Calculated properties

Hf4S7Se (P3m1), -0.75% biaxial strain in the (0001) plane by r²SCAN+rVV10 → volume per atom 22 Å³ per atom
SnWO<sub>5</sub> (tin tungsten oxide) (Pmn2<sub>1</sub>, No. 31), uniaxially strained by +3% along [100] by PET-OMat-S (machine-learned potential) (remark: doubtful) → volume per atom 15 Å³ per atom
MnCoB4 (Pmm2), +2.4% biaxial strain in the (001) plane by CHGNet 0.3.0 (machine-learned potential) → volume per atom 8 Å³ per atom
Al<sub>2</sub>NP (R3m, No. 160), biaxially strained by -1.5% in the (0001) plane by LDA → volume per atom 14 Å³ per atom
caesium graphite (Fddd, No. 70) by PBE → volume per atom 14 Å³ per atom
Mg<sub>2</sub>AsF (R-3m, No. 166), at a pressure of 10 GPa by CHGNet 0.3.0 (machine-learned potential) → volume per atom 15 Å³ per atom
HfSn3O6 (P4/mmm), at 4 GPa by PBEsol → volume per atom 13 Å³ per atom
Mo-Al compound MoAl<sub>3</sub> (I4/mmm, No. 139), uniaxially strained by -0.8% along [110] by r2SCAN → volume per atom 15 Å³ per atom; vs experiment: unstrained MoAl3 (Cm): volume = 15.11 Å³/atom (diffraction)
WMoS<sub>4</sub> (tungsten molybdenum sulfide) (R3m, No. 160), biaxially strained by -2.4% in the (0001) plane by GFN1-xTB (tight binding) (remark: doubtful: it relaxed to a cell whose proportions differ from the given one's by over 8%) → volume per atom 16 Å³ per atom
Pb2Si4C3Ge3 (P3m1), at 0.5 GPa by rev-vdW-DF2 → volume per atom 18 Å³ per atom
GdCo2Si2 (I4/mmm), +2.4% uniaxial strain along [001] by MACE-MPA-0 (machine-learned potential) → volume per atom 15 Å³ per atom
MgCdZn<sub>2</sub>O<sub>4</sub> (magnesium cadmium zinc oxide) (Pmm2, No. 25), biaxially strained by -1% in the (100) plane by LDA → volume per atom 12 Å³ per atom
TaNb<sub>2</sub>N<sub>3</sub> (tantalum niobium nitride) (P-6m2, No. 187), biaxially strained by +2.25% in the (0001) plane by PBEsol → volume per atom 11 Å³ per atom
KPbAs (potassium lead arsenide) (P4<sub>2</sub>/mmc, No. 131) by r2SCAN → volume per atom 36 Å³ per atom
Ta<sub>4</sub>NbCrC<sub>4</sub> (tantalum niobium chromium carbide) (C2/m, No. 12) by PET-OMat-S (machine-learned potential) → volume per atom 12 Å³ per atom
dicopper oxide (Pn-3m, No. 224) by PBEsol → volume per atom 13 Å³ per atom; vs experiment: volume = 12.96 Å³/atom (diffraction)
Mg<sub>6</sub>GaSb (magnesium gallium antimonide) (Pmm2, No. 25) by PBEsol → volume per atom 22 Å³ per atom
titanium dicarbide (P6/mmm, No. 191) by PBEsol → volume per atom 8 Å³ per atom
TaWN2 (Imm2), +1.5% biaxial strain in the (001) plane by PET-MAD-S 1.6 (machine-learned potential) → volume per atom 11 Å³ per atom
rhombohedral BaTiO3 (R3m) by PBE → volume per atom 13 Å³ per atom; vs experiment: volume = 12.84 Å³/atom (diffraction)
rhombohedral ordered In0.2Ga0.2Al0.6N (R3m, No. 160) by PBE → volume per atom 12 Å³ per atom
SnSi<sub>2</sub>O<sub>6</sub> (C222, No. 21), uniaxially strained by -2.4% along [010] by rigid-ion Morse (force field) → volume per atom 17 Å³ per atom
SnSiO<sub>4</sub> (Pmmm, No. 47) by PET-OMAD-S (machine-learned potential) → volume per atom 10 Å³ per atom
CdZnPt<sub>2</sub>F<sub>12</sub> (cadmium zinc platinum fluoride) (P-1, No. 2), biaxially strained by -1.5% in the (001) plane by PBE → volume per atom 14 Å³ per atom